Calculated properties

Calculations on orthorhombic TaCr2N [Cmmm] with MS1 yield an average volume per atom of 11.5 Å³ per atom. Calculations on hexagonal Nb4ZnAlC2 [P-6m2] with DFT (PBEsol) yield an average volume per atom of 14.3 Å³ per atom. With mBEEF, we obtain for hexagonal SrIn5 [P6/mmm] an average volume per atom of 27.6 Å³ per atom. With DFT (PBEsol), we obtain for tetragonal CaNiSn [P4/nmm] an average volume per atom of 21.8 Å³ per atom. With PET-OMat-S (machine-learned potential), we obtain for BaMgPtGe2 [I-4m2] an average volume per atom of 22.6 Å³ per atom. Calculations on tetragonal HfTiZnIn [P4mm] (under biaxial strain of +2.4% in the (001) plane) with DFT-LDA yield an average volume per atom of 17.4 Å³ per atom. In the lab, unstrained NaO3 (Imm2) shows a volume of 13.33 Å³/atom (diffraction). With HSE06 hybrid DFT, we obtain for NaO3 [P21] (-1% uniaxial strain along [001]) (remark: doubtful: it relaxed to a cell whose proportions differ from the given one's by over 8%) an average volume per atom of 13.5 Å³ per atom. Calculations on eta-Ti3N2 (at 4.5 GPa) with HSE06 hybrid DFT yield an average volume per atom of 10.8 Å³ per atom. With DFT-LDA, we obtain for cubic Rb2AgIrF6 [Fm-3m] an average volume per atom of 15.5 Å³ per atom. Experiment gives unstrained ZrS (P4/nmm) a volume of 19.88 Å³/atom (diffraction). With r2SCAN meta-GGA, we obtain for ZrS [P4/nmm] (+0.8% biaxial strain in the (110) plane) an average volume per atom of 18.2 Å³ per atom. Calculations on orthorhombic Na2GeBr2Cl2 [Cmmm] (ε_[010] = +3%, uniaxial) with DFT (PBEsol) yield an average volume per atom of 27.0 Å³ per atom. As measured, unstrained CuO (C2/c) has a volume of 9.85 Å³/atom (diffraction). With DFT-LDA, we obtain for zincblende cupric oxide (ε_[110] = -2.4%, uniaxial) an average volume per atom of 10.6 Å³ per atom. With r²SCAN+SOC, we obtain for BaInAu2Zn [I-4m2] an average volume per atom of 24.5 Å³ per atom. In experiments on unstrained VSb2 (I4/mcm), the volume is 20.18 Å³/atom (293 K, diffraction). Calculations on VSb2 [I4/mcm] (-2% biaxial strain in the (110) plane) with DFT (PBEsol) yield an average volume per atom of 18.9 Å³ per atom. With r2SCAN meta-GGA, we obtain for monoclinic LaY2Tl3Se6 [C2/m] an average volume per atom of 30.2 Å³ per atom. With PET-OMat-S (machine-learned potential), we obtain for trigonal Mg2Zn6S5Se3 [P3m1] an average volume per atom of 22.2 Å³ per atom.